Computed values

## C6H16ClIN2Zn [C2/c], pressurized to 1 GPa
HSE06+D3(BJ) results
calculated band gap: 6.02 eV

## body-centered cubic vanadium, (111) plane strained biaxially by -2%
HSE results
calculated band gap: 0.00 eV
measured: unstrained V (Im-3m): band gap = 0 eV (a metal, no gap)